intermetallic TaVW4 (P4/mmm), neutral W monovacancy (next to 4 Ta, 1 V and 9 W), 24-atom simulation cell, with respect to the elemental phases by PET-MAD-S 1.6 (machine-learned potential) → defect formation enthalpy ΔH_f 3.21 eV
intermetallic ScU3Re8 (P3m1) by DFT-PBEsol → heat of formation 0.03 eV per atom
D019 Ti3Al, Pd at the Al position, 1 in every 6 substituted by r²SCAN+rVV10 → substitution energy E_sub 0.69 eV
Rh5Si3 (rhodium silicide) (Pbam), (010) face, 15.2-Å-thick slab by DFT (LDA) → E_vac − E_F 4.45 eV
intermetallic BaLa3Ag4 (P4/mmm) by DFT-r2SCAN → lattice parameter a 5.497 Å, c-axis lattice parameter 7.689 Å
Hf2VMo3Si3 (hafnium vanadium molybdenum silicide) (Amm2) by DFT-r2SCAN → electronic density of states near the Fermi level (within about 0.4 eV) 0.771 states/eV per atom, energy of mixing ΔE_mix (reference states: HfMoSi and VMoSi, both in space group P-62m) 26.25 meV/atom
UBi2O6 (P-3m1), (10-11) surface, 9.5 Å film by DFT-HSE06 → valence band maximum below the vacuum level 6.44 eV
PbSn4SeTe4 (I4/mmm) by DFT-PBEsol → elastic constant C44 14.69 GPa, Poisson's ratio (Hill) 0.258, polycrystalline P-wave velocity 3.509 km s⁻¹, transverse elastic wave velocity in the polycrystal 2.004 km s⁻¹, Debye temperature Θ_D from the average sound velocity 212.1 K [experiment: Pb0.2Sn0.8Se0.2Te0.8 (alloy, Fm-3m): Debye temperature = 190.5 K (from elastic constants, from measured sound speeds)]
Cd3Hg3S4Se2 (P3m1), P substituting for Se (next to 4 Cd), 1 in 6 by PET-OMat-S (machine-learned potential) → substitution energy E_sub 1.90 eV
CoNiV4Se8 (P-1) by DFT-PBEsol → heat of formation -0.65 eV per atom
intermetallic BaLaBi (I4/mmm), (100) face, 4.9-Å-thick slab by DFT-PBEsol → E_vac − E_F 2.47 eV
FePd2Cu, (100) film, about 8 Å thick ({110} on the underlying tetragonal axes), with Ni for the outermost Cu by DFT-HSE06 → theoretical energy band gap 0.00 eV
AuAg14Bi (Amm2), neutral Bi-on-Ag antisite (site 5 of 7), 32-atom cell by r²SCAN-L → electronic density of states near the Fermi level (within about 0.4 eV) 0.268 states/eV per atom
intermetallic MoCr4Ir (F-43m) by DFT-PBEsol → lattice parameter a 6.657 Å
MgHfSb (P4/nmm) by DFT-r2SCAN → theoretical energy band gap 0.00 eV
primitive tetragonal YRh4B4, Al at the B position, 1 in every 16 substituted by PET-OMat-S (machine-learned potential) → substitution energy E_sub -0.25 eV
intermetallic MnZnGa2 (P4/mmm), Mg at the Mn position, 1 in every 8 substituted by MACE-MPA-0 (machine-learned potential) → substitution energy E_sub 0.40 eV
AgBr3 (silver bromide) (R-3m) by PET-OMAD-S (machine-learned potential) → heat of formation -0.29 eV per atom
intermetallic VMoPt12Pd2 (I4/mmm) by DFT-r2SCAN → heat of formation -0.26 eV per atom
BaMgAsH (P3m1), (11-20) face, 4.5-Å-thick slab by DFT-r2SCAN → valence band maximum below the vacuum level 3.58 eV
ZrGeO4 (I41/a), vanadium at the Ge position, 1 in every 8 substituted by DFT-PBEsol → substitution energy E_sub -1.60 eV
Ir2AlInO8 (iridium aluminum indium oxide) (P-1) by DFT-PBEsol → V/N 10.8 Å³ per atom
HgZn2S2Te (P3m1), Sb at the Te position (next to 4 Zn), 1 in every 8 substituted by PBEsol0 (remark: doubtful: the run may have ended in a false, metastable or unconverged electronic or spin state) → net spin magnetization integrated over the cell 0.000 μB, largest local magnetic moment (spin contribution) 0.106 μB
SrPdBi2O6 (strontium palladium bismuth oxide) (R3), Te at the Bi position (site 2 of 2), 1 in every 8 substituted by DFT-HSE06 → net spin magnetization integrated over the cell 1 μB, largest local magnetic moment (spin contribution) 0.599 μB